First-principles data

Crystal; Symmetry; System; Functional; Remark; Result; measured
TlScSe2; R-3m, #166; (11-20) facet, 7.8 Å slab; PBE; doubtful: it includes the strain energy of another functional's geometry; γ_surf 0.45 J m-2; -
Y2Ga4ScAlN8; P3m1; -; revTPSS; -; electron band mass 0.22 m0; -
Ni3Sb4; C2/m; (001) surface, 15.7 Å film; PBEsol; -; computed E_gap 0.00 eV; -
InAl5As5P; Cm, #8; -; GFN1-xTB (tight binding); -; average volume per atom 22.2 Å³/atom; -
Cu5Ni2; C2/m, #12; -; r²SCAN; -; "unit-cell edge length a 8.307 Å; cell parameter along the b axis 2.504 Å; cell length c 7.523 Å; ρ_calc 9.280 g/cm^3; average distance from each atom to its closest neighbor 2.487 Å; cell angle beta (conventional cell) 95.72 degrees"; -
MgZn3O4; Amm2; -; GW (G0W0 from PBE); -; computed E_gap 2.80 eV; MgZn3O4 (alloy, P63mc): band gap = 3.83 eV (film, optical absorption)
chalcopyrite copper indium selenide; I-42d, #122; (110) facet, 6.2 Å slab; PBE+D3(BJ); -; ionization potential (IP) 4.96 eV; CuInSe2 (I-42d): ionisation energy = 5.65 eV (single crystal, (011) face, photoelectron spectroscopy)
zinc-blende magnesium selenide; -; -; PBEsol; -; "computed widest band gap in the vicinity of the Fermi level 2.522 eV; computed HOMO-LUMO gap 2.522 eV"; band gap = 4.05 eV (zinc blende, 300 K)
magnesium metavanadate; C2/m, #12; (010) facet, 5.2 Å slab; SevenNet-0 (machine-learned potential); -; γ_surf 0.35 J m-2; -
alpha-elemental terbium; -; (0001) facet, 5.6 Å slab; PET-OMat-S (machine-learned potential); -; γ_surf 0.78 J m-2; -
Al4Ga2P2SbAs3; P1, #1; -; PBEsol; -; average volume per atom 22.8 Å³/atom; -
Ti2PtNiSi2; Pmn21; neutral Ni-on-Si antisite (next to 1 Ni, 3 Pt and 5 Ti), 24-atom cell; SCAN; -; mean density of states in a window of roughly ±0.4 eV centred on E_F 0.580 states/eV per atom; -
SnHfGe2O8; I-4, #82; -; PBE; -; "unit-cell edge length a 4.866 Å; cell length c 10.79 Å"; -
MoZrN2; P-6m2, #187; (11-20) facet, 7.5 Å slab; PBEsol; -; work function 3.77 eV; -
InSc2YN4; P2/m, #10; neutral missing indium atom (v_In), 32-atom host supercell, chemical potentials taken from the elemental phases; PBEsol; -; defect formation enthalpy ΔH_f 4.85 eV; -
TiZrHf2O8; Pm, #6; neutral missing oxygen atom (v_O) (next to 1 Hf and 2 Zr), simulation box of 24 atoms; PBEsol; -; "mean outward NN displacement Δr around the defect -0.001 Å; maximum displacement of a host atom from its unrelaxed position 0.096 Å"; -